LaBiSc2O6 (P4/mmm, #123), using the LaYSc2O6 cell parameters | LAK | theoretical band gap 2.34 eV
ordered Hf0.5Zr0.5SiO4 (Immm, #71) | r2SCAN | theoretical band gap 2.18 eV
AlCl3 (C2/m, #12), at 4 GPa | PBE+D3(BJ) | hole mass (harmonic mean over directions) 1.298 m_e
ordered Ge2.5Si0.5N4 (Pm, #6), under biaxial strain of -3.6% in the (001) plane | PET-OMat-S (machine-learned potential) | energy relative to the unstrained cell 37.28 meV/atom | mean in-plane stress, positive in tension -13.91 GPa
Sc2TiFeO6 (Amm2) | PBE | mean electron effective mass 2.14 m_e
RbCuAlN2 (P-4m2, #115) | PET-OMat-S (machine-learned potential) (remark: without LO-TO splitting) | highest zone-center phonon frequency 578 cm-1
MnP-type NiSi (Pnma), -1% uniaxial strain along [010] | PBE | volume 12.2 Å³/atom; vs experiment: unstrained NiSi (Pnma): volume = 12.15 Å³/atom (diffraction)
Mo4CoNi (R-3m) | PBE | volume 15.6 Å³/atom
Li3Pb (Fm-3m), on the lattice of Li3Ga | PBE | density of states within about 0.2 eV of the Fermi level 0.286 states/eV per atom | mean Fermi velocity 8.999 10⁵ m/s | shear modulus (Hill average) 23.51 GPa | Young's modulus (Hill average) 60.22 GPa | elastic constant C11 58.89 GPa | elastic constant C12 39.24 GPa
RbKFeO2 (P212121, #19) | PBE+U | lattice constant a 5.495 Å | lattice constant b 7.027 Å | lattice constant c 12.76 Å
In3B3P5As (P3m1, #156) | PET-OMAD-S (machine-learned potential) | formation energy 0.14 eV/atom
BiIn2GaO6 (R3, #146) | LDA | mean electron effective mass 0.50 m_e
AlTaO4 (Cmc21, #36), strained +6.75% in shear between [001] and [010] | r2SCAN | theoretical smallest direct gap 3.855 eV
SnSSe, nanosheet | r²SCAN+rVV10 | electron affinity 5.17 eV
ordered PtPdGe0.5Si1.5 (Pm, #6) | WC | density of states within about 0.2 eV of the Fermi level 0.245 states/eV per atom
FeSi (P63/mmc, #194), initially wurtzite | PBEsol | volume 14.9 Å³/atom
PtIr2CoSi4 (Pm, #6) | LDA | density of states within about 0.2 eV of the Fermi level 0.263 states/eV per atom
In5Sb4As (R3m), -1.5% uniaxial strain along [0001] | LDA | theoretical band gap 0.00 eV
ordered LiGaS0.75Se1.25 (P3m1, #156) | PBE+D3(BJ) | density 4.038 g/cm³ | mean distance to the nearest neighbour 2.440 Å | lattice constant a 3.778 Å | lattice constant c 26.54 Å | mean distance from the Li site to its 4 nearest neighbours 2.424 Å
Cs2FeGaS4 (C2, #5), under biaxial strain of -1.5% in the (001) plane | WC (remark: doubtful) | mean electron effective mass 3.58 m_e
ordered FeS0.5Se0.5 (P4/nmm, #129), under biaxial strain of +3% in the (001) plane, other dimensions fixed | rev-vdW-DF2 (remark: doubtful) | mean distance to the nearest neighbour 2.248 Å | shortest distance from S to its first shell of neighbours 2.190 Å | longest distance from S to its first shell of neighbours 2.190 Å
Ti5W3 (Im-3m, #229) | BLYP | theoretical band gap 0.00 eV
bcc Au | PBE | mean Fermi velocity 13.75 10⁵ m/s | elastic constant C11 131.8 GPa | elastic constant C12 141.4 GPa | elastic constant C44 55.21 GPa
LiFePO4 (Pnma), -0.5% biaxial strain in the (001) plane | PBEsol | net magnetic moment 0.57 μB/atom; vs experiment: unstrained LiFePO4 (orthorhombic olivine, Pnma): saturation moment per atom = 0.6286 μB (single crystal, in a saturating field, 5 K, pulsed-field magnetization)
fcc Cu | GFN1-xTB (tight binding) | bulk modulus 72 GPa; vs experiment: bulk modulus = 136.2 GPa (fcc, 300 K, electromagnetic acoustic resonance)
δ′-NbN (P63/mmc, #194), under biaxial strain of +1.6% in the (0001) plane | PBEsol | density of states within about 0.2 eV of the Fermi level 0.229 states/eV per atom | mean Fermi velocity 4.777 10⁵ m/s | energy relative to the unstrained cell 11.86 meV/atom | mean in-plane stress, positive in tension 11.19 GPa
Zn6AlSb (R-3m) | PET-OMAD-S (machine-learned potential) (remark: without LO-TO splitting) | highest zone-center phonon frequency 210 cm-1
ZrS2, nanosheet | PBE | ionization energy 6.46 eV
TaNb2P3 (C2/m) | PET-OMat-S (machine-learned potential) | shear modulus (Hill average) 54.02 GPa | Young's modulus (Hill average) 146.1 GPa | Poisson's ratio (Hill average) 0.352 | longitudinal speed of sound in a polycrystal 5.497 km/s | transverse speed of sound in a polycrystal 2.627 km/s | elastic Debye temperature 347.3 K
NaLi2F3 (I4/mmm, #139) | r2SCAN (remark: doubtful: it includes the strain energy of another functional's geometry) | formation energy -3.01 eV/atom
Cd6S3Se2Te (P31m) | PBE | lattice constant a 7.512 Å | lattice constant c 7.093 Å | density 5.059 g/cm³ | mean distance to the nearest neighbour 2.616 Å | shortest distance from Cd to its first shell of neighbours 2.571 Å | longest distance from Cd to its first shell of neighbours 2.847 Å
Ta5NbN6 (Pmm2, #25) | PBEsol | density of states within about 0.4 eV of the Fermi level 0.083 states/eV per atom